Calculated properties

compound & space group & case & method & remark & calculated energy gap [eV] & measured \\
\hline
cubic Nb$_{3}$Sb & Pm$\bar{3}$n, #223 & - & r2SCAN & - & 0.00 & band gap = 0 eV (A15, a metal, no gap) \\
SrMgO2 & P4/nmm & - & HSE06 & - & 4.79 & - \\
trigonal In$_{3}$NAsSb & P3m1, #156 & [1$\bar{1}$00] axis strained uniaxially by -1% & HSE12 & - & 0.00 & - \\
rhombohedral Si$_{5}$C$_{3}$ & R3m, #160 & [0001] axis strained uniaxially by +2% & r2SCAN+D3(BJ)-ATM & - & 0.00 & - \\
monoclinic CuSbTe & C2/c, #15 & using the AuSbTe cell parameters & PBEsol & - & 0.00 & - \\
tetragonal BaAu$_{2}$Ga$_{2}$ & I4/mmm, #139 & [001] axis strained uniaxially by +1.5% & HSE12 & - & 0.00 & - \\
monoclinic Mg$_{2}$BeS$_{3}$ & Cc, #9 & - & HSE06 & - & 4.41 & - \\
monoclinic K$_{2}$Li$_{2}$ThO$_{4}$ & C2/m, #12 & -2.25% (001) biaxial strain & M08-SO & - & 7.08 & - \\
orthorhombic BaSeS & Cmcm, #63 & - & HSE06+D3 & - & 1.94 & - \\
monoclinic TiV$_{5}$C$_{4}$N$_{2}$ & C2, #5 & - & HSE03 & - & 0.00 & - \\
LiTaPtCd & F-43m & - & LDA & - & 0.99 & - \\
orthorhombic KMgVO$_{4}$ & Cmcm, #63 & - & HSE06 & - & 5.02 & - \\
rhombohedral CoO & R3m, #160 & - & HISS & doubtful & 3.21 & - \\
tetragonal Bi$_{2}$O$_{2}$Se & I4/mmm, #139 & strained +3% in shear between [001] and [110] & PBEsol & - & 0.45 & - \\
monoclinic Mo$_{2}$S$_{3}$Se & Pm, #6 & - & LDA & - & 0.68 & Mo2S3Se (alloy, P63/mmc): optical gap = 1.79 eV (1 layer, photoluminescence) \\
trigonal AgAlSe$_{2}$ & P3m1, #156 & [1$\bar{1}$00] axis strained uniaxially by +0.75% & PBE0 & - & 2.56 & unstrained AgAlSe2 (chalcopyrite, I-42d): band gap = 2.55 eV \\
WRh2 & Immm & - & HISS & - & 0.00 & - \\
tetragonal Au$_{4}$Al$_{2}$Sn$_{3}$BiSb$_{2}$ & I$\bar{4}$2m, #121 & using the Au$_{4}$In$_{2}$Sn$_{3}$BiSb$_{2}$ cell parameters & r2SCAN & - & 0.00 & - \\
Ga7P2As2Sb3 & R3m & - & PBEsol & - & 0.00 & - \\
TiNbC & R3m & - & HSE06 & - & 0.00 & - \\
monoclinic CrAuTe$_{4}$ & P2/m, #10 & - & r2SCAN & not the ground state & 0.00 & - \\
rhombohedral ZrTe$_{2}$ & R$\bar{3}$m, #166 & - & TPSS & - & 0.00 & - \\
monoclinic Ba$_{2}$SrIn$_{2}$P$_{4}$ & C2/m, #12 & - & HSE06 & - & 1.11 & - \\
tetragonal SrMg$_{2}$La & P4/mmm, #123 & - & vdW-DF3-opt2 & - & 0.00 & - \\
monoclinic NaCN & Cc, #9 & - & GW (G₀W₀@r2SCAN) & - & 9.12 & - \\
orthorhombic PtPd$_{2}$Zn & Pmmm, #47 & - & HSE06 & - & 0.00 & - \\
Pb4SSe2Te & Pmm2 & - & ωB97X & - & 4.49 & - \\
monoclinic CuSn$_{2}$As$_{3}$ & Cc, #9 & - & LDA & - & 0.00 & - \\
rhombohedral GaAl$_{3}$Sb$_{4}$ & R3m, #160 & - & LDA & - & 0.48 & - \\
ZnWO4 & P2/c & +1% uniaxial strain along [010] & r2SCAN & - & 3.27 & - \\
rhombohedral Y$_{2}$CrN & R$\bar{3}$m, #166 & +3% (0001) biaxial strain, out-of-plane dimension fixed & LDA & - & 0.00 & - \\
tetragonal KNaCs$_{2}$Se$_{2}$ & P4mm, #99 & - & HSE06 & - & 2.21 & - \\